Calculated properties

- K4ZnBi2 (No. 166): HSE calculated least direct gap 1.03 eV
- Tb2(CN2)NBr (Cmmm): HSE (remark: 4f levels left out) calculated least direct gap 3.54 eV
- FeAs2 (No. 58): HSE calculated least direct gap 1.73 eV
- Cu2HgSnSeS3 (No. 8): HSE calculated least direct gap 0.55 eV
- Bi2NiO6 (No. 136): HSE calculated least direct gap 0.49 eV
- Cu2CdIn2Se5 (No. 20): HSE calculated least direct gap 0.90 eV, density 5.59 g/cm³, energy above competing phases 4 meV/atom
- MgGeP2 (No. 122): HSE06+D3 calculated least direct gap 2.00 eV, density 3.11 g/cm³, energy above competing phases 27 meV/atom; vs expt.: MgGeP2 (sphalerite, F-43m): band gap 2.0 eV, density 2.92 g/cm³ (298 K, X-ray)
- Mg2VO3 (No. 164): HSE calculated least direct gap 3.48 eV
- AlSe (P63/mmc): HSE06+D3 calculated least direct gap 3.05 eV, density 3.69 g/cm³, energy above competing phases 40 meV/atom
- chalcopyrite MgSnAs2 (I-42d): HSE calculated least direct gap 1.25 eV
- Ho6WO12 (No. 148): HSE (remark: 4f levels left out) calculated least direct gap 4.51 eV
- tetragonal HfO2: HSE calculated least direct gap 6.45 eV; vs expt.: HfO2 (monoclinic, P21/c): smallest direct gap 5.61 eV (powder, 300 K, diffuse reflectance)
- AgAlO2 (P63/mmc): r²SCAN calculated least direct gap 3.00 eV
- h-GaTe: HSE06+D3 calculated least direct gap 1.46 eV, density 5.69 g/cm³, energy above competing phases 7 meV/atom; vs expt.: GaTe (P63/mmc): smallest direct gap 1.45 eV (film, optical transmission); GaTe (monoclinic, C2/m): density 5.44 g/cm³
- Ca2HgZnSe4 (No. 121): HSE calculated least direct gap 2.16 eV, calculated band gap with spin-orbit coupling 1.92 eV
- HgGa4P4Se (No. 160): r²SCAN calculated least direct gap 1.16 eV
- Mg2ZnTe3 (Cc): r²SCAN+rVV10 calculated least direct gap 2.60 eV
- CsPO2F2 (No. 62): HSE calculated least direct gap 7.29 eV, calculated band gap with spin-orbit coupling 7.26 eV
- LiNb2O5 (No. 2): r²SCANh calculated least direct gap 0.91 eV, calculated band gap with spin-orbit coupling 0.89 eV, density 4.96 g/cm³, energy above competing phases 61 meV/atom
- KTb2CuSe4 (No. 63): HSE (remark: 4f levels left out) calculated least direct gap 1.89 eV
- CuHg2AlSe4 (I-4): r²SCANh calculated least direct gap 0.75 eV, density 6.68 g/cm³, energy above competing phases 1 meV/atom
- La2MgSnO6 (No. 14): HSE calculated least direct gap 6.07 eV, density 6.63 g/cm³, energy above competing phases 1 meV/atom
- Dy3AlS6 (No. 36): HSE06+D3 (remark: 4f levels left out) calculated least direct gap 3.11 eV
- Bi3ScO6 (R-3): HSE calculated least direct gap 3.57 eV
- AlN (Fm-3m): HSE calculated least direct gap 7.26 eV; vs expt.: AlN (F-43m): smallest direct gap 5.93 eV (film, spectroscopic ellipsometry)
- stetindite (CeSiO4): r²SCAN0 calculated least direct gap 4.49 eV, density 5.19 g/cm³, energy above competing phases 10 meV/atom
- ZnInSbSe (No. 160): HSE06+D3 calculated least direct gap 0.22 eV, density 5.63 g/cm³, energy above competing phases 133 meV/atom
- CuMg2InSe4 (No. 31): HSE calculated least direct gap 1.94 eV, calculated band gap with spin-orbit coupling 1.88 eV, density 4.38 g/cm³, energy above competing phases 14 meV/atom
- LuSbO4 (No. 14): HSE calculated least direct gap 4.44 eV, density 8.20 g/cm³, energy above competing phases -64 meV/atom
- Y2ScN3 (P-3m1): HSE calculated least direct gap 1.63 eV, calculated band gap with spin-orbit coupling 0.97 eV, density 5.45 g/cm³, energy above competing phases 52 meV/atom
- Mg2NbN3 (No. 15): HSE calculated least direct gap 3.09 eV, density 4.17 g/cm³, energy above competing phases -131 meV/atom
- NiAs2O4 (P42/mbc): r²SCAN+U calculated least direct gap 3.33 eV, calculated band gap with spin-orbit coupling 3.17 eV